According to B3LYP, Ca2LaTaO6 (space group R-3) has a computed band gap of 5.68 eV. According to DFT-HSE06, wurtzite BeTe ((0001)-plane biaxial strain: +1.2%) has a computed band gap of 2.93 eV. Measurements on unstrained BeTe (zincblende, F-43m) find a band gap of 2.7 eV.